At the r2SCAN+rVV10 level, H3LuO3 (P6_3) shows a calculated smallest valence-to-conduction band separation at the same k-point of 4.81 eV.
Experiment gives CrO3 (Ama2) an optical gap of 2.0 eV. At the r2SCAN+U level, CrO3 (Ama2) shows a calculated smallest valence-to-conduction band separation at the same k-point of 2.46 eV.
According to hybrid DFT (HSE06), Be4Cl3F5 (P1) has a calculated smallest valence-to-conduction band separation at the same k-point of 8.06 eV.
In the lab, Bi0.5Na0.5TiO3 (rhombohedral perovskite, R3c) shows a band gap of 3.3 eV. At the hybrid DFT (HSE06) level, BiNaO6Ti2 (R3) shows a calculated smallest valence-to-conduction band separation at the same k-point of 4.08 eV.
According to hybrid DFT (HSE06), Li3O3Tl (P-31m) has a calculated smallest valence-to-conduction band separation at the same k-point of 3.17 eV, a D_calc of 6.10 g/cm^3 and a decomposition energy ΔEd (compound minus competing phases) of 84 meV/atom.
According to hybrid DFT (HSE06), Al2BaTe4 (P4/nbm) has a calculated smallest valence-to-conduction band separation at the same k-point of 2.26 eV.
At the DFT-PBE level, CsH3IF3 (R3) shows a calculated smallest valence-to-conduction band separation at the same k-point of 4.37 eV.
According to hybrid DFT (HSE06), Li4PbSb2 (R-3m) has a calculated smallest valence-to-conduction band separation at the same k-point of 1.49 eV.
At the DFT (r2SCAN) level, Li3O8Ti2V2 (C2/m) shows a calculated smallest valence-to-conduction band separation at the same k-point of 0.55 eV.
According to HSEsol, Cl4Fr2Pd (I4/mmm) has a calculated smallest valence-to-conduction band separation at the same k-point of 3.51 eV, a D_calc of 4.27 g/cm^3 and a decomposition energy ΔEd (compound minus competing phases) of -34 meV/atom.
At the hybrid DFT (HSE06) level, NaLiSe (Pnma) shows a calculated smallest valence-to-conduction band separation at the same k-point of 3.50 eV.
At the DFT (r2SCAN) level, AsH3La2 (P-3m1) shows a calculated smallest valence-to-conduction band separation at the same k-point of 1.78 eV.
At the r2SCAN+D4 level, BrF6OV (P-1) shows a calculated smallest valence-to-conduction band separation at the same k-point of 2.83 eV.
At the DFT (r2SCAN) level, AsAuNa2 (Cmcm) shows a calculated smallest valence-to-conduction band separation at the same k-point of 0.61 eV.
According to hybrid DFT (HSE06), Cs2BiGaF6 (C2/m) has a calculated smallest valence-to-conduction band separation at the same k-point of 1.30 eV.
At the HSEsol level, CuLiO2 (I4_1/a) shows a calculated smallest valence-to-conduction band separation at the same k-point of 2.55 eV, a D_calc of 4.79 g/cm^3 and a decomposition energy ΔEd (compound minus competing phases) of 72 meV/atom.
According to hybrid DFT (HSE06), Ba2SrTe4 (C2/m) has a calculated smallest valence-to-conduction band separation at the same k-point of 1.58 eV.
At the hybrid DFT (HSE06) level, HBr2 (C2/m) shows a calculated smallest valence-to-conduction band separation at the same k-point of 3.62 eV.
At the r2SCAN+U level, SrMnO2 (P21/m) shows a calculated smallest valence-to-conduction band separation at the same k-point of 2.16 eV.
At the hybrid DFT (HSE06) level, Ba2O6PbPo (C2/m) shows a calculated smallest valence-to-conduction band separation at the same k-point of 2.11 eV, a D_calc of 8.08 g/cm^3 and a decomposition energy ΔEd (compound minus competing phases) of -5 meV/atom.
At the hybrid DFT (HSE06) level, ordered BiTeBr0.5Cl0.5 (Pm) shows a calculated smallest valence-to-conduction band separation at the same k-point of 1.82 eV.
At the DFT (r2SCAN) level, NaHgAuO2 (Cc) shows a calculated smallest valence-to-conduction band separation at the same k-point of 2.26 eV.
Experimentally, Cu2O4W (P1) has a band gap of 1.97 eV (powder, diffuse reflectance). According to DFT (r2SCAN), Cu2O4W (P4/nbm) has a calculated smallest valence-to-conduction band separation at the same k-point of 1.51 eV.
At the r2SCANh level, Na3In2RhS6 (C2/m) shows a calculated smallest valence-to-conduction band separation at the same k-point of 2.81 eV, a D_calc of 4.16 g/cm^3 and a decomposition energy ΔEd (compound minus competing phases) of 5 meV/atom.
At the r2SCAN+rVV10 level, NaTl2CrCl6 (P-3m1) shows a calculated smallest valence-to-conduction band separation at the same k-point of 2.68 eV.
According to hybrid DFT (HSE06), HHoO2 (R3m) (remark: 4f levels left out) has a calculated smallest valence-to-conduction band separation at the same k-point of 6.61 eV.
At the hybrid DFT (HSE06) level, BiCs2In (I4_1cd) shows a calculated smallest valence-to-conduction band separation at the same k-point of 0.87 eV.
According to DFT (r2SCAN), F6SiZn (R-3) has a calculated smallest valence-to-conduction band separation at the same k-point of 7.04 eV.
In experiments on CaF2 (fluorite, Fm-3m), the smallest direct gap is 11.7 eV (single crystal, Γ15-Γ1 interband transition, above exciton peak, reflection spectra). At the DFT-PBE level, CaF2 (I4_1/amd) shows a calculated smallest valence-to-conduction band separation at the same k-point of 6.88 eV.
According to hybrid DFT (HSE06), Cs2AgPdBr5 (P4/mmm) has a calculated smallest valence-to-conduction band separation at the same k-point of 1.91 eV.
According to hybrid DFT (HSE06), AgBF5 (P4/n) has a calculated smallest valence-to-conduction band separation at the same k-point of 2.88 eV.
According to DFT (r2SCAN), Li2Ni3O12Te2 (R-3) has a calculated smallest valence-to-conduction band separation at the same k-point of 1.30 eV.